Calculated properties

With DFT-PBE, we obtain for hexagonal WC (P-6m2) a DOS near E_F (about ±0.2 eV) of 0.144 states/eV per atom. Calculations on AuCu3-type LuPt₃ with optB88-vdW yield a DOS near E_F (about ±0.2 eV) of 0.729 states/eV per atom and an average Fermi velocity of 3.850 10⁵ m/s. Calculations on titanium (Fm3̄m, #225) with DFT (r2SCAN) yield a DOS near E_F (about ±0.2 eV) of 1.558 states/eV per atom, an average Fermi velocity of 3.511 10⁵ m/s, a free-carrier plasma energy averaged over all directions of 5.646 eV and a product of resistivity and electron mean free path, averaged over directions of 5.928 10⁻¹⁶ Ω m². Experiment gives Ti (P63/mmc) a plasma energy of 2.52 eV (Drude fit by eye to infrared optical constants). With BLYP, we obtain for face-centered cubic gold ((110)-plane biaxial strain: +3%) a DOS near E_F (about ±0.2 eV) of 0.295 states/eV per atom, an average Fermi velocity of 13.66 10⁵ m/s, a free-carrier plasma energy averaged over all directions of 8.513 eV, a product of resistivity and electron mean free path, averaged over directions of 9.332 10⁻¹⁶ Ω m² and a direction-averaged in-plane stress σ_ip (positive for tension) of 3.419 GPa. Measurements on unstrained Au (Fm-3m) find a plasma energy of 9.03 eV (Drude fit by eye to infrared optical constants). With DFT-PBEsol, we obtain for AlCu₂ (Immm, #71) (using the NiCu₂ cell parameters) a DOS near E_F (about ±0.2 eV) of 0.233 states/eV per atom and an average Fermi velocity of 11.49 10⁵ m/s. With DFT (LDA), we obtain for HfTiN2 (P-6m2) a DOS near E_F (about ±0.2 eV) of 0.265 states/eV per atom. Calculations on Ta2Mo3 (R-3m) with DFT (r2SCAN) yield a DOS near E_F (about ±0.2 eV) of 0.440 states/eV per atom, a VRH shear modulus G of 103.2 GPa, an E_Hill of 271.8 GPa, a C11 of 381.5 GPa, a C12 of 173.1 GPa and a C13 of 196.0 GPa. With revPBE, we obtain for hexagonal rhenium diboride a DOS near E_F (about ±0.2 eV) of 0.213 states/eV per atom. Calculations on TaMo3N4 (P-6m2) with DFT (r2SCAN) yield a DOS near E_F (about ±0.2 eV) of 0.320 states/eV per atom. With DFT (LDA), we obtain for α-Zr (P63/mmc) a DOS near E_F (about ±0.2 eV) of 1.038 states/eV per atom, a free-carrier plasma energy averaged over all directions of 4.191 eV, a basal-plane Drude plasma energy ħω_p of 4.014 eV, a c-axis unscreened plasma energy of 4.522 eV, a product of resistivity and electron mean free path, averaged over directions of 12.37 10⁻¹⁶ Ω m² and a basal-plane resistivity scaling figure of merit (ρ_0λ) of 14.65 10⁻¹⁶ Ω m². Calculations on In₂NAs (R3m, #160) with BLYP yield a DOS near E_F (about ±0.2 eV) of 0.183 states/eV per atom and an average Fermi velocity of 3.493 10⁵ m/s. Calculations on rock-salt niobium carbide (Fm3̄m, #225) with DFT-PBEsol yield a DOS near E_F (about ±0.2 eV) of 0.361 states/eV per atom, an average Fermi velocity of 8.210 10⁵ m/s, a VRH shear modulus G of 213.9 GPa, an E_Hill of 525.5 GPa, a C11 of 720.0 GPa and a C12 of 123.5 GPa. Experiment gives it a shear modulus of 188 GPa (B1, 300 K), a Young's modulus of 580 GPa, a C11 of 620 GPa (rock salt, single crystal) and a C12 of 200 GPa (rock salt, single crystal). Calculations on MoSiC₂ (P4̄m2, #115) with DFT (LDA) yield a DOS near E_F (about ±0.2 eV) of 0.662 states/eV per atom, an average Fermi velocity of 3.974 10⁵ m/s, a free-carrier plasma energy averaged over all directions of 5.440 eV, a basal-plane Drude plasma energy ħω_p of 5.696 eV, a c-axis unscreened plasma energy of 4.889 eV and a product of resistivity and electron mean free path, averaged over directions of 8.026 10⁻¹⁶ Ω m². Calculations on TaWN (P3m1, #156) with DFT (LDA) yield a DOS near E_F (about ±0.2 eV) of 0.558 states/eV per atom and an average Fermi velocity of 6.493 10⁵ m/s. With SCAN, we obtain for LiNi2Sn (Fm-3m) a DOS near E_F (about ±0.2 eV) of 0.607 states/eV per atom and an average Fermi velocity of 5.300 10⁵ m/s. Calculations on TiAgPt₂ (P6̄m2, #187) (using the TiAgAl₂ cell parameters) with DFT (r2SCAN) yield a DOS near E_F (about ±0.2 eV) of 0.562 states/eV per atom, an average Fermi velocity of 5.867 10⁵ m/s, a spin polarisation in the vicinity of the Fermi level of 8.44 % and a maximum local spin moment of 0.605 Bohr magnetons.